First-principles data

crystal & symmetry & system & experiment & method & remark & calculated band gap [eV] \\
\hline
HfZrC$_2$ & P4/mmm & in the unit cell of HfTiC$_2$ & - & PBEsol & - & 0.0 \\
GeSe & - & 2D slab, ε$_{yy}$ = +2%, other strain components zero, y in-plane and ⊥ shortest lattice vector & - & HSE06 & - & 1.4 \\
InGaAlN3 & P3m1 & - & - & r²SCAN & - & 1.2 \\
KCu4S3 & P4/mmm & - & band gap 0 eV (metallic, no gap) & SCAN & - & 0.0 \\
GeCSi$_6$ & R3 & under biaxial strain of -2% in the (0001) plane & - & PBE & - & 0.0 \\
SnGe$_6$Si & R3m & under biaxial strain of +1% in the (11-20) plane & - & PBEsol & - & 0.0 \\
WMoSe2Te2 & P-6m2 & -1.5% biaxial strain in the (0001) plane & - & HSE06 & - & 0.9 \\
Ta$_2$NbRu$_3$ & P4/mmm & - & - & PW91 & - & 0.0 \\
Pd$_2$Ge & P6$_3$/mmc & external pressure of 6 GPa & - & PBEsol & - & 0.0 \\
Zr2N2O & P1 & -4.5% uniaxial strain along [001] & - & HSE06@PBE & - & 3.1 \\
Cr3Si-type V$_3$As & - & - & band gap 0 eV (A15, a metal, no gap) & B3LYP & - & 0.0 \\
HgZnS$_2$ & P3m1 & -3% uniaxial strain parallel to [11-20] & - & PBEsol & - & 0.3 \\
Sb2Ga2PAs3 & R3m & - & - & r²SCAN & - & 0.0 \\
cubic perovskite SrSnO$_3$ & - & - & SrSnO3 (Pnma): band gap 3.93 eV & PBEsol0 & - & 3.4 \\
W3MoS4Te4 & P3m1 & +2% biaxial strain in the (0001) plane & - & PBE & - & 0.0 \\
TiF2Cl2 & Cmmm & -1% biaxial strain in the (010) plane & - & PBE0 & - & 3.3 \\
WMoS$_4$ & P-6m2 & +2.4% biaxial strain in (0001), no Poisson relaxation & unstrained WMoS4 (alloy, P63/mmc): band gap 1.4 eV (photoluminescence at ambient conditions) & GW (G0W0 from LDA) & - & 1.0 \\
LiGaGe-type LiZnSb & - & - & - & HSE06@PBE & - & 1.0 \\
Pb2SeCTe5 & P3m1 & on the lattice of Ge2SeCTe5 & - & r2SCAN+rVV10 & - & 0.0 \\
Co$_3$NiTe$_4$ & P2/m & - & - & LDA & - & 0.0 \\
PbCdSeTe & R3m & under biaxial strain of -1% in the (0001) plane & - & WC & - & 0.0 \\
GaAlSb2 & Ima2 & - & - & HSE06@PBE & - & 1.1 \\
NbPCl & P-6m2 & external pressure of 6 GPa & - & vdW-DF-C09 & - & 0.0 \\
SnBiSbTe$_4$ & - & 2D slab, +2% in-plane uniaxial strain perpendicular to the shortest lattice vector & - & HSE06@PBE & - & 0.9 \\
GeS$_2$ & P4$_2$/mnm & - & GeS2 (amorphous): optical gap 3.15 eV & PBE & - & 0.0 \\
LiAg$_2$H$_6$ & P321 & - & - & PBE & - & 0.0 \\
W$_3$MoO$_{12}$ & P4 & -3% biaxial strain in (001), no Poisson relaxation & - & HSE06@PBE & - & 2.6 \\
TaNbC$_2$ & R-3m & under biaxial strain of -1.5% in the (0001) plane & - & PBEsol & - & 0.0 \\
CsInOS & Pmm2 & external pressure of 1.5 GPa & - & HSE06@PBE & - & 1.3 \\
PdNiSi$_2$ & Pmc2$_1$ & under biaxial strain of +2% in the (100) plane & - & PBEsol & - & 0.0 \\
Sc$_2$GaAlO$_6$ & Cm & external pressure of 5 GPa & - & PBE0 & - & 6.4 \\
1T-SnS$_2$ & - & under biaxial strain of -0.8% in the (0001) plane & SnS2 (P-3m1): band gap 2.1 eV (n-type) & BLYP+D3(BJ) & doubtful: it relaxed to a cell whose proportions differ from the given one's by over 8% & 0.7 \\